formula  space group  system  method  remark  result  experiment
LaNbO  P2$_{1}$/m  -  r²SCAN  -  volume 17.7 Å3/atom  -
SrMnN$_{2}$  P2$_{1}$  -  r²SCAN  -  G 48 GPa; E 126 GPa  -
Ti$_{2}$SnO$_{6}$  P-42$_{1}$m  -  r²SCAN+rVV10  -  ΔE$_{f}$ -2.89 eV atom⁻¹  -
CuIn$_{2}$GeO$_{6}$  Amm2  -  r²SCAN  the magnetic order is undecided  max. atomic moment 0.68 μ_B; magnetization 0.03 T; abs(P(E$_{F}$)) 41 %; E(lowest non-FM order) − E(FM) -1 meV per magnetic atom  -
MnTi$_{2}$N$_{2}$  P4/nmm  -  r²SCAN  -  G 145 GPa; E 352 GPa  -
MgInN  R-3m  -  r²SCAN  -  volume 16.8 Å3/atom  -
LiCa$_{4}$AuSi$_{2}$  I4/mcm  -  r²SCAN  -  DOS asymmetry about the Fermi level (excess of states just below over just above) 36 %; smaller of the densities of states just below and just above the Fermi level 0.28 per eV per atom  -
Ca$_{4}$SnBi$_{4}$  P3m1  -  r²SCAN  -  ΔE$_{f}$ -0.80 eV atom⁻¹  -
CsCuFe$_{2}$Se$_{4}$  Pma2  -  r²SCAN  -  G 12 GPa; E 31 GPa  -
Ba$_{2}$CuCoN$_{2}$  Pbcm  -  r²SCAN  -  ΔE$_{f}$ -0.52 eV atom⁻¹  -
BaAgSb  I41md  -  r²SCAN+rVV10  -  volume 31.5 Å3/atom  BaAgSb (P63/mmc): volume 30.99 Å³/atom (diffraction)
Li$_{4}$Pb$_{3}$Ni$_{3}$Nb$_{2}$O$_{16}$  C2/m  -  r²SCAN+U  -  volume 11.6 Å3/atom  -
Mn2AlC  P63/mmc  (20-21) surface  GGA-PBEsol  -  surface energy 2.08 J/m²  -
Ca3NiSi6  R3m  -  r²SCAN  -  energy above the convex hull of competing phases 21 meV atom⁻¹; electronic DOS g(E$_{F}$) 0.26 per eV per atom  -
LiNb2VRh4Sb3Te  P-42m  -  r²SCAN  -  G 54 GPa; E 142 GPa  -
Rb$_{2}$Ba$_{3}$Fe$_{4}$WO$_{13}$  P6$_{3}$mc  -  r²SCANh  -  calculated E$_{g}$ (direct) 3.25 eV; ρ 5.69 g/cm³; energy above the convex hull of competing phases 40 meV atom⁻¹  -
NiCoO$_{2}$  R-3m  -  HSE  -  calculated VBM–CBM gap 3.65 eV  -
YIn$_{3}$O$_{3}$  P6/mmm  -  r²SCAN  -  volume 22.0 Å3/atom  -
Cu3Zn3In  P3m1  -  r²SCAN  -  volume 14.1 Å3/atom  -
CuSeS$_{3}$  P2$_{1}$  -  r²SCAN+rVV10  -  total magnetic moment per atom 0.00 μ_B/atom  -
Bi$_{2}$MnHfS$_{6}$  P2$_{1}$/c  -  r²SCAN+rVV10  -  total magnetic moment per atom 0.00 μ_B/atom  -
Hf$_{2}$Si (dihafnium silicide)  I4/mcm  (101) surface plane  r²SCAN  -  vacuum work function 3.41 eV  -
LiAlO$_{2}$ (lithium aluminum oxide)  I-42d  -  r²SCAN  -  G 60 GPa; E 150 GPa  -
Hf$_{4}$Ta$_{2}$ReC$_{3}$N$_{2}$  P6$_{3}$/mmc  -  r²SCAN  -  total magnetic moment per atom 0.00 μ_B/atom  -